First-principles data

formula & symmetry & system & measured & theory & remark & result \\
\hline
Co3Ni2Si10 & C2/m & -3% uniaxial strain along [100], other dimensions held & - & DFT (r2SCAN) & - & average nearest-neighbor distance 2.259 Å; shortest center-to-vertex distance in the Co coordination polyhedron 2.249 Å; longest Co bond length in the first coordination shell 2.305 Å \\
B8 BeTe & - & - & - & DFT (LDA) & doubtful: it includes the strain energy of another functional's geometry & ΔE relative to the ZB phase 445.8 meV/atom \\
trigonal Al$_{2}$C$_{4}$Ti$_{3}$W$_{3}$ & P3m1 & - & - & vdW-DF-cx & - & N(E) within ~0.4 eV of E$_{F}$ 0.382 states/eV per atom \\
hexagonal MnNiGe & P63/mmc & +3% uniaxial strain along [1-100] & - & MACE-MPA-0 (machine-learned potential) & - & strain energy 6.095 meV/atom; uniaxial stress (tension positive) 4.829 GPa \\
monoclinic ordered In$_{0.5}$Ga$_{0.5}$S$_{0.5}$Se$_{0.5}$ & Pm & - & - & SevenNet-l3i5+D3(BJ) (machine-learned potential) & - & lowest zone-centre optic mode frequency (negative when imaginary) 15.72 cm^-1 \\
rhombohedral Ni$_{2}$SSc$_{2}$Sn & R3m & under biaxial strain of -1% in the (0001) plane & - & DFT-PBEsol & - & a-axis length 4.119 Å; length of lattice vector c 20.33 Å; density 5.970 g cm⁻³; average nearest-neighbor distance 2.440 Å; shortest center-to-vertex distance in the S coordination polyhedron 2.342 Å; longest S bond length in the first coordination shell 2.960 Å \\
BaAg2SnS4 & I222 & - & - & GLLB-SC & - & hole effective mass (harmonic mean over directions) 0.509 m₀ \\
Ga2NP & P3m1 & -3% biaxial strain in the (0001) plane & - & DFT-PBE & - & electronic DOS g(E$_{F}$) 0.115 states/eV per atom; strain energy 20.67 meV/atom; ⟨σ$_{∥}$⟩ (tension positive) -7.089 GPa \\
ordered As$_{2}$S$_{1.5}$Se$_{1.5}$ & - & 2D slab, biaxially strained in plane by +2% & - & PBE+D4 & doubtful & conduction band minimum below the vacuum level 4.61 eV \\
zinc-blende GaN & F-43m & - & electronic permittivity 5.35 (zinc blende, single crystal, 300 K) & DFT-PBE & - & mean clamped-ion dielectric constant 6.134 \\
marcasite-type P$_{2}$Ru & - & under biaxial strain of -1.5% in the (100) plane & unstrained P2Ru (Pnnm): optical gap 0.8 eV (300 K, direct) & DFT (r2SCAN) & - & calculated band-gap energy 0.48 eV \\
paraelectric LiNbO$_{3}$ & - & at p = 2.5 GPa & LiNbO3 (R-3c) at ambient pressure: volume 10.29 Å³/atom (diffraction) & DFT-PBEsol & - & cell volume per atom 10.4 Å^3/atom \\
SiGe & P3m1 & at 4 GPa & - & PET-OMat-S (machine-learned potential) & - & cell volume per atom 20.9 Å^3/atom \\
rhombohedral ordered In$_{0.5}$Ga$_{0.5}$AlO$_{3}$ & R3 & uniaxial strain ε = -2% along [0001] & - & r²SCAN+D3(BJ) & - & strain energy 3.808 meV/atom; uniaxial stress (tension positive) -6.286 GPa \\
trigonal HfTe$_{2}$ & P$\bar{3}$m1 & - & - & PBE+D3(BJ) & without LO-TO splitting & highest Γ-point phonon frequency 185 cm^-1 \\
w-BN & P6$_{3}$mc & under biaxial strain of +2.4% in the (0001) plane, other dimensions fixed & - & DFT-PBE & - & average nearest-neighbor distance 1.583 Å; shortest center-to-vertex distance in the N coordination polyhedron 1.583 Å; longest N bond length in the first coordination shell 1.599 Å \\